Calculated properties

[HSE06] monoclinic Bi2Pd (C2/m, No. 12): density of states within about 0.4 eV of the Fermi energy = 0.365 states/eV per atom
[LDA] tetragonal Ga4Ge2TeSe (I-4, No. 82): average volume per atom = 24.2 Å3/atom
[PET-OMAD-S (machine-learned potential)] HgZn2Te3 (P3m1), +1.2% shear strain between [1-100] and [11-20] (remark: without LO-TO splitting): ω_max(Γ) = 184 1/cm
[rVV10] SiGe3S6Se2 (P1) (remark: doubtful: it relaxed to a cell whose proportions differ from the given one's by over 8%): E_f = -0.40 eV/atom
[MACE-MPA-0+D3(BJ) (machine-learned potential)] monoclinic As4Se5 (P2_1/m, No. 11): average volume per atom = 28.0 Å3/atom
[r²SCAN] orthorhombic SnSi2 (Imma, No. 74): d_max from Sn to its first coordination shell = 2.753 Å
[PET-OMAD-S+D3(BJ) (machine-learned potential)] tetragonal InGa2AlP4 (P-42m, No. 111), (001) biaxial strain, ε = +0.5%: average volume per atom = 21.0 Å3/atom
[SevenNet-l3i5+D3(BJ) (machine-learned potential)] orthorhombic silicon diselenide (Ibam, No. 72), under an applied pressure of 6 GPa (remark: doubtful: it relaxed to a cell whose proportions differ from the given one's by over 8%; without LO-TO splitting): ω_max(Γ) = 535 1/cm; vs experiment: SiSe2 (bulk chain structure of edge-sharing tetrahedra, Ibam) at ambient pressure: highest zone-centre phonon = 515 cm⁻¹ (Raman)
[r²SCAN] Sc2HfCu2 (P-3m1): E_f = -0.03 eV/atom
[LDA (VWN)] monoclinic Pt3Se4Te2 (C2/m, No. 12): density of states within about 0.4 eV of the Fermi energy = 0.333 states/eV per atom
[r²SCAN] MgHfN2 (R-3m): computed electronic band gap = 1.64 eV
[SOGGA] rhombohedral Pb4CdSTe4 (R3m, No. 160): E_f = -0.35 eV/atom
[HSE06] tetragonal TiVW2 (P4/mmm, No. 123): computed electronic band gap = 0.00 eV
[r²SCAN] trigonal PbGe4Si (P3m1, No. 156): computed electronic band gap = 0.00 eV
[LDA] ilmenite CdSnO3 (R-3), +2.4% biaxial strain in the (10-10) plane: elastic strain energy = 9.538 meV per atom, average of the two in-plane principal stresses (tension taken as positive) = 4.882 GPa
[r²SCAN] orthorhombic Hf3ZrN4 (Pmm2, No. 25): calculated density = 12.09 g/cm^3, nearest-neighbor distance averaged over all atoms = 2.264 Å, unit-cell parameter a = 3.153 Å, b-axis lattice constant = 5.444 Å, c lattice constant = 5.464 Å, average nearest-neighbor distance at the 6-coordinate Zr site = 2.290 Å